Simulation summary

EAM (force field) run on orthorhombic TiMoCo₂Al₄ [Pmm2] finished: wavenumber of the lowest-lying optical phonon at the Brillouin zone centre (negative if imaginary) = 114.8 cm^-1
PBE run on brookite titanium dioxide, (100)-plane biaxial strain: +1.5% finished: wavenumber of the lowest-lying optical phonon at the Brillouin zone centre (negative if imaginary) = 87.16 cm^-1
rVV10 run on orthorhombic PdSeS [Pca2₁], (001)-plane biaxial strain: +1.5%, cell clamped out of plane finished: wavenumber of the lowest-lying optical phonon at the Brillouin zone centre (negative if imaginary) = 24.49 cm^-1
PET-MAD-S 1.6 (machine-learned potential) run on rhombohedral bismuth finished: wavenumber of the lowest-lying optical phonon at the Brillouin zone centre (negative if imaginary) = 85.13 cm^-1
MACE-MPA-0 (machine-learned potential) run on orthorhombic NbZr₂TiO₈ [C222] finished: wavenumber of the lowest-lying optical phonon at the Brillouin zone centre (negative if imaginary) = -65.15 cm^-1
PBEsol run on trigonal ordered Ga₀.₅Al₀.₅Sb [P3m1], (101̄0)-plane biaxial strain: -1.5% finished: wavenumber of the lowest-lying optical phonon at the Brillouin zone centre (negative if imaginary) = 29.71 cm^-1
r2SCAN run on Na2MoO4 [Fd-3m] finished: wavenumber of the lowest-lying optical phonon at the Brillouin zone centre (negative if imaginary) = 121.4 cm^-1, mean clamped-ion dielectric constant = 2.806, directionally averaged long-wavelength refractive index = 1.675, birefringence (n_e − n_o) = 0.000 [experiment: refractive index 1.714 (powder, at 589 nm, grain immersion)]
MACE-MPA-0 (machine-learned potential) run on orthorhombic Al₃PAsSb [Imm2] finished: wavenumber of the lowest-lying optical phonon at the Brillouin zone centre (negative if imaginary) = 79.99 cm^-1